The (11-20) face of NiFe2Mn in P3m1 (7.3 Å thick) was studied in r2SCAN+rVV10, where its magnetization M equals 2.62 μ_B/atom.
The (101) face of Fe2MnF8 in I-42m (13.0 Å thick) was studied in PBEsol (remark: not the ground state), where its magnetization M equals 1.23 μ_B/atom.
The (11-20) face of Ni2CoRu in P-6m2 (6.4 Å thick) was studied in WC, where its magnetization M equals 0.81 μ_B/atom.
FeNi3B2 in Fmm2 was studied in r2SCAN+rVV10, where its magnetization M equals 0.48 μ_B/atom.
Within PBEsol, Co2V2O7 in C2/m is found to have a magnetization M of 0.55 μ_B/atom.
Within rSCAN, MoMnInScO6 in R3 is found to have a magnetization M of 0.70 μ_B/atom.
A (100) film of MnYSiN (~7 Å thick, indexed on the ordered crystal's axes, outermost Mn replaced by Fe) was studied in HISS, where its magnetization M equals 0.53 μ_B/atom.
Within vdW-DF2, a (110) film of CuPt2Co (approx. thickness 8 Å, Rh instead of the outermost Co) is found to have a magnetization M of 0.48 μ_B/atom.
Within SOGGA, the (100) face of NiPdPtCo in I-4m2 (7.5 Å thick) is found to have a magnetization M of 0.89 μ_B/atom.
Within TM, the (10-10) face of Ir2Cr in P-62m (12.4 Å thick) is found to have a magnetization M of 0.27 μ_B/atom.
The (010) surface of FeCo5 in Cmmm (21.0 Å film) was studied in r2SCAN, where its magnetization M equals 2.00 μ_B/atom.
Within LDA+SOC, AlFeLa2C in P4/mmm is found to have a magnetization M of 0.02 μ_B/atom.
Experiment gives ZnAu2Mn (B2, Pm-3m) a saturation moment per atom of 1.15 μB. ZnAu2Mn in Fm-3m was studied in r2SCAN+rVV10, where its magnetization M equals 1.06 μ_B/atom.
In experiments on Fe0.25Co0.25Ni0.25Pt0.25 (alloy, Fm-3m), the saturation moment per atom is 1.464 μB (magnetization isotherm at 50 K). FeCoPtNi in R3m was studied in PBEsol, where its magnetization M equals 1.31 μ_B/atom.
Within HSE06, the (110) face of AlCo8 in I4/mmm (10.5 Å thick) is found to have a magnetization M of 1.60 μ_B/atom.
Within PBEsol, Ni5Fe3 in R3m is found to have a magnetization M of 1.30 μ_B/atom.